First-principles data

Formula & Symmetry & System & measured & Theory & Remark & Result \\
\hline
trigonal FeBr$_{2}$ (iron dibromide) & P$\bar{3}$m1 & - & saturation moment per atom = 1.416 μB (in a saturating field, 4.2 K, magnetization above the metamagnetic transition at 3.15 T) & PBE+U & in its own antiferromagnetic order & magnetic moment 0.00 μB/atom \\
AlCu$_{2}$Mn Heusler alloy & - & - & volume = 13.17 Å³/atom (diffraction) & optB88-vdW & - & volume 13.0 Å³/atom \\
calcite-type iron(III) borate & - & - & - & BLYP & the highest of several in any direction & LO phonon at Γ 1220 cm⁻¹ \\
Na3Li(SO4)2·6H2O & R3c & - & - & HSEsol & - & theoretical least direct gap 7.19 eV \\
h-terbium indate & - & - & volume = 14.14 Å³/atom (273 K, diffraction) & GGA-PBE & - & volume 14.5 Å³/atom \\
rock salt barium monoselenide & - & - & electronic permittivity = 4.97 (rock-salt) & HSEsol & - & electronic permittivity 4.81 \\
cubic Sr$_{2}$AlNbO$_{6}$ (strontium aluminum niobate) & Fm$\bar{3}$m & - & static permittivity = 19 (ceramic, at 8.3 GHz, sintered in oxygen) & HSE06+D3 & - & static dielectric constant 23.6 \\
titanium tin carbide MAX phase & - & - & a = 3.163, c = 13.679 Å (211 MAX phase) & revPBE & - & lattice constant a 3.190 Å; lattice constant c 13.888 Å \\
low-barium disilicate & - & - & volume = 15.05 Å³/atom (diffraction) & HSE06+D3 & - & volume 14.7 Å³/atom \\
MgO & Fm-3m & - & zone-centre TO phonon = 403 cm⁻¹ (infrared absorption maximum) & LAK & - & TO phonon at Γ 402 cm⁻¹ \\
antifluorite dimagnesium stannide & - & - & bulk modulus = 41 GPa & vdW-DF2 & - & bulk modulus 33 GPa \\
hexagonal Ce$_{3}$Ga$_{3}$Ge$_{2}$O$_{10}$S$_{3}$ & P$\bar{6}$2c & - & - & HSEsol & - & theoretical band gap 2.87 eV \\
B2 ruthenium monoaluminide & - & - & - & r2SCANh & - & elastic constant C33 360 GPa; elastic constant C44 136 GPa; elastic constant C66 136 GPa \\
NaCl-type ytterbium(II) sulfide & - & - & a = 5.691 Å & rVV10 & - & lattice constant a 5.601 Å \\
orthorhombic NbO$_{4}$Sb & Pna2$_{1}$ & - & - & r2SCAN+rVV10, corrected for spin-orbit coupling & - & formation energy -2.34 eV/atom \\
sylvanite (AgAuTe$_{4}$) & - & - & band gap = 0 eV (metallic, no gap) & PBE+D3 & - & theoretical band gap 0.00 eV \\
orthorhombic MgFe$_{2}$O$_{4}$ (magnesium ferrite) & Imma & - & - & optB88-vdW & the same as without the splitting, since it is a metal in optB88-vdW & highest phonon at Γ with LO-TO splitting 617 cm⁻¹ \\
fcc calcium metal & Fm$\bar{3}$m & - & volume = 43.93 Å³/atom (298 K, diffraction) & vdW-DF-cx & - & volume 40.9 Å³/atom \\
monoclinic CoP$_{2}$ (cobalt diphosphide) & P2$_{1}$/c & - & - & vdW-DF-cx & - & formation energy -0.63 eV/atom \\
tolbachite (CuCl2) & C2/m & - & a = 6.799, b = 3.294, c = 6.772 Å (monoclinic layered, 2.55 K, neutron powder diffraction, on the paper's own axes) & B3LYP & it relaxed far from the starting structure & lattice constant a 8.468 Å; lattice constant b 3.334 Å; lattice constant c 10.668 Å; cell angle β 114.59 degrees \\
tetragonal AgAlTe$_{2}$ (silver aluminum ditelluride) & I$\bar{4}$2d & - & volume = 29.31 Å³/atom (diffraction) & vdW-DF3-opt2 & - & volume 30.6 Å³/atom \\
cubic Gd$_{2}$O$_{3}$ (gadolinium sesquioxide) & Ia$\bar{3}$ & - & volume = 15.80 Å³/atom (293 K, diffraction) & r2SCAN+D4 & - & volume 15.6 Å³/atom \\
cubic silicon hexaboride & - & - & SiB6 (phase not stated): formation enthalpy = -117 kJ/mol & rev-vdW-DF2 & - & formation energy 0.45 eV/atom \\
sylvite (muriate of potash) & - & - & volume = 30.94 Å³/atom (diffraction) & LAK & - & volume 30.1 Å³/atom \\
monoclinic S$_{3}$SnTl$_{2}$ & C2/m & - & - & r2SCAN+rVV10, corrected for spin-orbit coupling & - & formation energy -0.45 eV/atom \\
monoclinic TaCl$_{3}$ (tantalum(III) chloride) & C2/m & - & - & LAK & - & lattice constant a 6.262 Å; lattice constant b 9.990 Å; lattice constant c 6.419 Å; cell angle β 106.63 degrees \\
hexagonal Al$_{3}$Pd$_{2}$Sm & P6/mmm & - & - & optB86b-vdW & - & formation energy -0.85 eV/atom \\
B1 potassium bromide & - & - & bulk modulus = 15.2 GPa & AM05 & - & bulk modulus 13 GPa \\
orthorhombic Li$_{2}$SiO$_{3}$ (dilithium metasilicate) & Cmc2$_{1}$ & - & a = 9.36, b = 5.395, c = 4.675 Å (diffraction, on the paper's own axes) & HSE06+D3 & - & lattice constant a 9.238 Å; lattice constant b 5.292 Å; lattice constant c 4.605 Å \\
tetragonal VMoO$_{5}$ (vanadyl molybdate) & P4/n & - & - & BEEF-vdW & - & formation energy -2.17 eV/atom \\
orthorhombic CsSe$_{3}$YZn & Cmcm & using the r2SCAN-rVV10 relaxed structure & optical gap = 2.29 eV (orthorhombic, (001) face) & G0W0 from r2SCAN & - & theoretical band gap 3.84 eV \\
C15 Cr$_{2}$Zr & - & - & - & HSEsol & in the listed cell's axes, as a mean over any domains of the calculated I4_1/amd structure & elastic constant C11 165 GPa; elastic constant C12 58.2 GPa; elastic constant C13 58.2 GPa; elastic constant C33 165 GPa; elastic constant C44 42.4 GPa; elastic constant C66 42.4 GPa \\